First-principles data

When the (001) facet of monoclinic Na2TiO3 [C2/c] (film thickness 5.0 Å) is calculated with LAK, the calculated smallest direct gap is 3.923 eV. When the (010) facet of monoclinic SbAlTe3 [P21/m] (film thickness 4.0 Å) is calculated with LDA, the calculated smallest direct gap is 1.591 eV. When a sheet of rhombohedral PtSSe [R-3m] (2 layers thick) is calculated with r²SCAN+D3(BJ), the calculated smallest direct gap is 1.618 eV. We ran HLE17 on the (010) surface of Cs2PdSb2 [Cmcm] (15.1 Å film) and found that its calculated smallest direct gap is 1.260 eV. When monoclinic B7N4P3 [Cm] is calculated with HISS, the calculated smallest direct gap is 1.819 eV. When monoclinic CuBi3O6 [P2/m] is calculated with HSE06, the calculated smallest direct gap is 1.590 eV. We ran optB88-vdW on the (010) facet of orthorhombic SrCa2Te3 [Immm] (film thickness 16.1 Å) and found that its calculated smallest direct gap is 1.759 eV. We ran HSEsol on Ge2Si3 [C2/c] and found that its calculated smallest direct gap is 1.791 eV. We ran HSE06 on the (100) surface of InTaO4 [Cmmm] (6.8 Å film) and found that its calculated smallest direct gap is 3.181 eV. When the (001) surface of NaH [Fm-3m] (11.9 Å film) is calculated with r²SCAN, the calculated smallest direct gap is 4.559 eV. We ran GW (G0W0@r²SCAN) on the (110) facet of tetragonal In2PBi [I-42d] (film thickness 8.9 Å) and found that its calculated smallest direct gap is 1.482 eV. We ran HSE06 on the (010) surface of YHOSe [P21/m] (11.8 Å film) and found that its calculated smallest direct gap is 3.486 eV. We ran LDA on the (100) facet of orthorhombic CsHO [Pnma] (film thickness 8.8 Å) and found that its calculated smallest direct gap is 2.790 eV. When the (010) surface of MgHgZnTe3 [Cm] (4.5 Å film) is calculated with r²SCAN+D4, the calculated smallest direct gap is 2.375 eV. When a (11-20) film of HfTe (about 7 Å thick, with selenium in place of the outermost tellurium) is calculated with PBEsol (remark: doubtful: the gap is so narrow that the bands may be crossed or inverted), the calculated smallest direct gap is 0.257 eV. In the lab, bulk LiO (P63/mmc) shows an optical gap of 3.0 eV (powder, 295 K, UV/Vis diffuse reflectance). We ran HSE06 on the (110) surface of LiO [Pnma] (7.9 Å film) and found that its calculated smallest direct gap is 4.216 eV.